First-principles data

CdN4Zr3 [I4/mmm]
functional: HSE06
volume per atom: 12.2 Å³/atom

ZrHgSe2 [R-3m]
functional: AM05
volume per atom: 25.5 Å³/atom

LuS4Sb [C2/c]
functional: HSE06
volume per atom: 22.3 Å³/atom

ClHSSr [P6_3mc]
functional: r2SCAN
remark: doubtful: it relaxed to a cell whose proportions differ from the given one's by over 8%
volume per atom: 26.9 Å³/atom

BaCuGaPd [R3m], -3% isotropic strain within the (0001) plane
functional: AM05
volume per atom: 21.9 Å³/atom

Ag2InZr [P2/m]
functional: r2SCAN
remark: doubtful
volume per atom: 20.2 Å³/atom

Cd3HgS4 [P-43m]
functional: r2SCAN
volume per atom: 25.6 Å³/atom

CdZn3STe3 [R3m]
functional: Stillinger-Weber (force field)
volume per atom: 27.4 Å³/atom

C49 Si2Zr, uniaxial strain ∥ [100]: +3%
functional: MS-B86bl
volume per atom: 16.9 Å³/atom
lab value: unstrained Si2Zr (Cmcm): volume = 16.79 Å³/atom (diffraction)

Ag2Au2Ca [I4/mmm]
functional: PET-OMat-S (machine-learned potential)
volume per atom: 22.0 Å³/atom

N4ScZr3 [Cmmm]
functional: r2SCAN
volume per atom: 11.9 Å³/atom

MoSi2-type AlAu2
functional: PET-OMAD-S (machine-learned potential)
volume per atom: 16.1 Å³/atom

AlBiCsH [P3m1]
functional: HSE06
volume per atom: 30.4 Å³/atom

Ga2GeTe [I-42d], +2% isotropic strain within the (001) plane
functional: optPBE-vdW
volume per atom: 28.7 Å³/atom

Hf2Si [I4/mcm], uniaxial strain ∥ [110]: -1%
functional: PET-MAD-S 1.6 (machine-learned potential)
volume per atom: 18.5 Å³/atom

Co2MgMn [P4/mmm], -0.75% isotropic strain within the (001) plane
functional: r2SCAN+rVV10
volume per atom: 12.3 Å³/atom

CdVO3 [Cmcm]
functional: r2SCAN+D3(BJ)-ATM
volume per atom: 16.0 Å³/atom
lab value: CdVO3 (Pnma): volume = 13.39 Å³/atom (diffraction)

Pb4SnS5 [C2/m]
functional: r2SCAN
volume per atom: 26.2 Å³/atom

CdSn8Zn3 [Pm-3m]
functional: r2SCAN
volume per atom: 25.8 Å³/atom

AsB5N2P2 [Imm2]
functional: r2SCAN
volume per atom: 9.5 Å³/atom

Zr4Ti2O3 [C2/m]
functional: AM05
volume per atom: 14.5 Å³/atom

BiTaZn [I4/mmm]
functional: LDA
volume per atom: 20.0 Å³/atom

IrNaS2 [R3m]
functional: BLYP
volume per atom: 19.4 Å³/atom

F [Fmmm], P = 2 GPa
functional: rVV10
volume per atom: 12.0 Å³/atom